Simulation summary

Rb3N2F9 (P321, no. 150); r2SCAN+rVV10; m_e* (∥ ab): 2.4 m0; effective mass of electrons along the crystallographic c axis: 5.1 m0
BeRb4Br6 (Cm, no. 8); r2SCAN+rVV10; electron m* at 11° relative to the a axis: 0.37 m0; conduction-band effective mass along b: 0.40 m0; electron effective mass m_e* at 11° from the (001) normal: 0.41 m0
NpNiMgO6 (C2/c, no. 15); r2SCAN+U; conduction-band effective mass along b: 16 m0; effective mass of electrons along the crystallographic a axis: 26 m0
Au3Na2RbAs2 (R-3m, no. 166); r2SCAN+rVV10; m_e* (∥ ab): 0.16 m0; effective mass of electrons along the crystallographic c axis: 0.66 m0
ScCeK2Te4 (P2/m, no. 10); r2SCAN+rVV10; conduction-band effective mass along b: 0.56 m0; electron mass in a direction 6° away from the perpendicular to the b–c plane: 0.86 m0; electron effective mass in a direction tilted 6 degrees from the c axis: 1.4 m0
Cs3LiV2Cl9 (C2/m); r2SCAN+U+rVV10; electron effective mass at 19° from [101]: 5.3 m0
C16H6AuCuF10N2 (P1, no. 1); r2SCAN+rVV10; electron m* at 6° relative to the a axis: 0.73 m0; electron effective mass in a direction tilted 10 degrees from the c axis: 1.4 m0; m_e* at 10° from the (010) plane normal: 3.1 m0
Ta2Al2Sr4Li2ON8 (P2_1/c, no. 14); r2SCAN; electron effective mass m_e* at 13° from the (001) normal: 0.41 m0; electron m* at 13° relative to the a axis: 0.56 m0; conduction-band effective mass along b: 0.57 m0
CdOHCl (P6_3mc, no. 186); r2SCAN+rVV10; m_e* (∥ ab): 0.33 m0; effective mass of electrons along the crystallographic c axis: 0.32 m0
MoSe2 (P-6m2, no. 187); r2SCAN+rVV10; m_e* (∥ ab): 0.76 m0; effective mass of electrons along the crystallographic c axis: 0.75 m0; vs experiment: MoSe2 (1H monolayer, P63/mmc): electron mass 0.8 m_e (monolayer, temperature dependence of Shubnikov-de Haas oscillation amplitude); MoSe2 (P63/mmc): electron mass 0.8 m_e (monolayer)
RbLiPtBr6 (P312); r2SCAN+rVV10; m_e* (∥ ab): 6.1 m0; effective mass of electrons along the crystallographic c axis: 4.8 m0
V3Ni2Ca3O12 (I-42d, no. 122); r2SCAN+U; m_e* (∥ ab): 12 m0; effective mass of electrons along the crystallographic c axis: 21 m0
TaMnCu6S8 (P-4m2, no. 115); r2SCAN; m_e* (∥ ab): 26 m0; effective mass of electrons along the crystallographic c axis: 4.8 m0
PuCu2K2Se4 (C2/m, no. 12); r2SCAN+rVV10; electron m* at 2° relative to the a axis: 2.2 m0; conduction-band effective mass along b: 17 m0; electron effective mass m_e* at 2° from the (001) normal: 35 m0
UAgNaSe3 (Cmcm, no. 63); r2SCAN+rVV10; effective mass of electrons along the crystallographic c axis: 4.3 m0; conduction-band effective mass along b: 28 m0; effective mass of electrons along the crystallographic a axis: 43 m0
ZnCuBr4 (I-4, no. 82); r2SCAN+rVV10; m_e* (∥ ab): 6.7 m0; effective mass of electrons along the crystallographic c axis: 3.7 m0
TiCe2Ca3As6 (C2/m, no. 12); r2SCAN; electron effective mass at 6° from [101]: 1.3 m0; conduction-band effective mass along b: 1.8 m0; electron effective mass at 6° from [10−1]: 2.6 m0
C14H32B2MnO18 (P-1, no. 2); r2SCAN+rVV10; effective mass of electrons along the crystallographic c axis: 1.2 m0; electron m* at 6° relative to the a axis: 13 m0; m_e* at 5° from the (010) plane normal: 45 m0
WTeSe (P-3m1); r2SCAN+rVV10; m_e* (∥ ab): 0.31 m0
Na2V3O13P2 (Pccn, no. 56); r2SCAN+U; conduction-band effective mass along b: 8.0 m0; effective mass of electrons along the crystallographic a axis: 9.4 m0
Bi2Y2O7 (Cm, no. 8); r2SCAN; conduction-band effective mass along b: 1.8 m0; electron effective mass at 14° from [101]: 2.4 m0; electron effective mass at 5° from [10−1]: 4.8 m0
Tl2Fe2Cl7 (Cm); r2SCAN+U+rVV10; electron effective mass m_e* at 4° from the (001) normal: 8.9 m0; conduction-band effective mass along b: 28 m0; electron m* at 4° relative to the a axis: 37 m0
Al2Te2BrCl (Cm); r2SCAN+rVV10; conduction-band effective mass along b: 0.14 m0; electron effective mass in a direction tilted 17 degrees from the c axis: 0.94 m0; electron mass in a direction 17° away from the perpendicular to the b–c plane: 4.8 m0
C22H24N2O6 (P-1, no. 2); r2SCAN+rVV10; conduction-band effective mass along b: 2.1 m0; effective mass of electrons normal to the (100) plane: 18 m0